| crystal | space group | system | theory | remark | result | expt. |
|---|---|---|---|---|---|---|
| Ag3AsS4 | Pmn21 | Ir substituting for As, 1 in 4 | PBE0 | - | calculated widest DOS gap near the Fermi level EF 2.018 eV; calculated energy gap between occupied and unoccupied states 2.018 eV | - |
| SeS | No. 1 | Se-site Cl (site 1 of 3), site fraction 1/12 | r2SCAN+D3(BJ) | doubtful | calculated widest DOS gap near the Fermi level EF 0.693 eV | - |
| Cd6S5Se | P1 | - | GW (G₀W₀@r2SCAN) | - | calculated widest DOS gap near the Fermi level EF 1.749 eV; calculated energy gap between occupied and unoccupied states 1.749 eV | - |
| BiInO₃ | No. 62 | - | DFT-LDA | - | calculated widest DOS gap near the Fermi level EF 2.244 eV; calculated energy gap between occupied and unoccupied states 2.244 eV | - |
| CaY2O4 | Fd-3m | - | DFT-LDA | - | calculated widest DOS gap near the Fermi level EF 4.081 eV; calculated energy gap between occupied and unoccupied states 4.081 eV | - |
| Zn₂NI | No. 62 | I-site Br, site fraction 1/8 | DFT (r2SCAN) | - | calculated widest DOS gap near the Fermi level EF 2.316 eV; calculated energy gap between occupied and unoccupied states 2.316 eV | - |
| rock-salt PbTe | Fm-3m | Re substituting for Pb, 6.25% Re | HSE03 | doubtful | calculated widest DOS gap near the Fermi level EF 0.280 eV; calculated energy gap between occupied and unoccupied states 0.280 eV | undoped PbTe (rock salt, Fm-3m): band gap 0.19 eV (4 K, earlier experiment) |
| CsLaTe2 | R-3m | S substituting for Te, 1 in 14 | DFT (r2SCAN) | - | calculated widest DOS gap near the Fermi level EF 2.021 eV; calculated energy gap between occupied and unoccupied states 2.021 eV | - |
| SrHOBr | No. 186 | O-site N, site fraction 1/8 | PBE0 | doubtful: the cells may be in different spin or electronic states, so their differences needn't come from the stated change | calculated widest DOS gap near the Fermi level EF 3.850 eV; calculated energy gap between occupied and unoccupied states 0.000 eV | - |
| fergusonite YNbO4 | C2/c | Li substituting for Nb, 1 in 8 | SCAN0 | doubtful | calculated widest DOS gap near the Fermi level EF 3.921 eV | undoped YNbO4 (monoclinic fergusonite, C2/c): band gap 4.55 eV (powder, UV-vis diffuse reflectance) |
| InAl₇P₄As₄ | No. 6 | neutral Al interstitial, 32 atoms per supercell | hybrid DFT (HSE06) | - | calculated widest DOS gap near the Fermi level EF 0.566 eV; calculated energy gap between occupied and unoccupied states 0.000 eV | - |
| Cd₃HgTe₄ | No. 156 | neutral Cd-site vacancy (site 3 of 3), 32 atoms per supercell | DFT-LDA | doubtful: the moment doesn't fit the electron count, so bands are partly filled on this k-mesh | calculated widest DOS gap near the Fermi level EF 0.225 eV; calculated energy gap between occupied and unoccupied states 0.000 eV | Cd0.75Hg0.25Te (alloy, F-43m): optical gap 1.15 eV (film, electrodeposited as x = 0.72, annealed at 300 C with Hg loss, optical absorption) |
| WMo₃S₂Te₆ | No. 44 | Te-site Bi (next to 3 Mo), site fraction 1/12 | hybrid DFT (HSE06) | - | calculated widest DOS gap near the Fermi level EF 0.737 eV; calculated energy gap between occupied and unoccupied states 0.000 eV | - |
| CsFeMo₂O₈ | No. 147 | neutral Fe antisite on the Mo site, 36 atoms per supercell | evGW@r2SCAN | not the ground state | calculated widest DOS gap near the Fermi level EF 4.730 eV; calculated energy gap between occupied and unoccupied states 4.730 eV | - |
| Sr₃ScRhO₆ | No. 167 | Sr-site Ba, site fraction 1/12 | DD-PBE0 | - | calculated widest DOS gap near the Fermi level EF 4.627 eV; calculated energy gap between occupied and unoccupied states 4.627 eV | - |
| Ga₃SiCN₃ | No. 6 | neutral N antisite on the Ga site (site 1 of 3), 32 atoms per supercell | DFT (PBEsol) | doubtful | calculated widest DOS gap near the Fermi level EF 0.278 eV | - |
| Hf2SnGeO8 | P2/m | neutral H interstitial, 24-atom cell | DFT (r2SCAN) | - | calculated widest DOS gap near the Fermi level EF 2.810 eV; calculated energy gap between occupied and unoccupied states 0.000 eV | - |
| monoclinic Ag₂CO₃ | - | - | hybrid DFT (HSE06) | - | calculated widest DOS gap near the Fermi level EF 1.878 eV; calculated energy gap between occupied and unoccupied states 1.878 eV | band gap 2.5 eV (monoclinic) |
| Lu₂V₂SeO₇ | No. 1 | well-separated dopants | HLE17 | - | calculated widest DOS gap near the Fermi level EF 1.147 eV; calculated energy gap between occupied and unoccupied states 1.147 eV | - |
| HgZn₃Se₃Te | No. 6 | Se-site S (next to 1 Hg and 3 Zn), dopant: S, 16.7% | DFT (r2SCAN) | - | calculated widest DOS gap near the Fermi level EF 0.589 eV; calculated energy gap between occupied and unoccupied states 0.589 eV | - |
| Ba₂YB₂O₆Cl | No. 11 | - | hybrid DFT (HSE06) | - | calculated widest DOS gap near the Fermi level EF 5.807 eV; calculated energy gap between occupied and unoccupied states 5.807 eV | - |
| MgCd2S3 | Cm | Ga substituting for Cd (site 4 of 4), 1 in 12 | r2SCAN+D3(BJ) | - | calculated widest DOS gap near the Fermi level EF 2.121 eV; calculated energy gap between occupied and unoccupied states 0.000 eV | - |
| Ca₅P₃H | No. 193 | neutral Ca-site vacancy (14-fold site), 36 atoms per supercell | r2SCAN+D3(BJ) | - | calculated widest DOS gap near the Fermi level EF 1.196 eV; calculated energy gap between occupied and unoccupied states 0.000 eV | - |
| MgCu2SiSe4 | Pmn21 | W substituting for Si, 1 in 4 | r2SCAN0 | - | calculated widest DOS gap near the Fermi level EF 2.642 eV; calculated energy gap between occupied and unoccupied states 2.642 eV; total magnetization of the cell 2 μB; maximum spin magnetic moment on a single atom 1.330 μB | - |